First-principles data

InAl2P2As [P3m1]
functional: GFN1-xTB (tight binding)
Voigt–Reuss–Hill shear modulus: 24.92 GPa
E_VRH: 66.39 GPa
elastic modulus C11: 101.2 GPa
elastic modulus C12: 49.60 GPa
elastic modulus C13: 41.87 GPa
elastic modulus C33: 123.9 GPa

TaV2 Laves phase [Fd-3m], +2% strain applied along the [001] axis
functional: PBEsol
remark: without LO-TO splitting
top zone-centre optical mode: 369 cm⁻¹

TiV2Au5 [Ibam]
functional: PBE
E_f: -0.12 eV atom⁻¹

InGaS3 [Cm], ε_biax = +0.75% in the (010) plane
functional: LDA
longest S bond length in the first coordination shell: 2.673 Å
strain component in the direction normal to (010): -0.446 %

HGaO2 [Pmn21], on the lattice of HInO2
functional: B3LYP
theoretical electronic band gap: 3.38 eV
measured: HGaO2 (α, orthorhombic, Pnma): optical gap = 5.27 eV (direct allowed, sol-gel film on quartz annealed at 300 C, UV-VIS absorption)

MoCo [P-6m2], lattice parameters set to MoRu values
functional: r2SCAN
electronic density of states near the Fermi level (within about 0.2 eV): 1.128 states/eV per atom
Fermi velocity averaged over the Fermi surface: 3.498 10⁵ m/s
spin polarization near the Fermi level: -20.76 %
highest spin magnetic moment among all atomic sites: 1.531 μ_B

TiTaRu2 [Fm-3m]
functional: PET-MAD-S 1.6 (machine-learned potential)
lowest optical phonon frequency at Γ (imaginary shown as negative): 158.3 cm⁻¹

WMoS2Se2 [Cm], +2.4% strain applied along the [001] axis
functional: PET-OMAD-S+D3(BJ) (machine-learned potential)
E_strain: 6.116 meV atom⁻¹
uniaxial stress (+ tensile, − compressive): 4.633 GPa

sinoite (Si2N2O), ε_biax = -3% in the (010) plane
functional: r2SCAN
V/N: 11.3 Å3/atom
measured: unstrained Si2N2O (Cmc21): volume = 11.81 Å³/atom (diffraction)

Ti4C3N [R-3m], lattice parameters set to Hf4C3N values
functional: PBE
electronic density of states near the Fermi level (within about 0.2 eV): 0.244 states/eV per atom

orthorhombic GeS [Pnma], ε_biax = +2.4% in the (100) plane
functional: rev-vdW-DF2
V/N: 21.7 Å3/atom
measured: unstrained GeS (Pnma): volume = 20.48 Å³/atom (diffraction)

magnesite (MgCO3), ε_biax = +2% in the (0001) plane
functional: revPBE
theoretical electronic band gap: 5.12 eV

HgZnSeTe [R3m], ε_biax = -3% in the (10-10) plane
functional: HSE06
theoretical electronic band gap: 0.52 eV

ordered W0.5Mo0.5 [Cmme], ε_biax = -0.8% in the (001) plane
functional: LDA
remark: doubtful
E_strain: 3.104 meV atom⁻¹

Ta3VC4 [P2_1/m], ε_biax = -1% in the (001) plane
functional: PET-OMAD-S (machine-learned potential)
V/N: 10.3 Å3/atom

Ruddlesden-Popper Sr2MnO4, ε_biax = +1.6% in the (001) plane
functional: r²SCAN+rVV10
highest spin magnetic moment among all atomic sites: 2.784 μ_B
measured: unstrained Sr2MnO4 (K2NiF4 type, I4/mmm): ordered moment = 2.42 μB (for Mn, along c, neutron diffraction)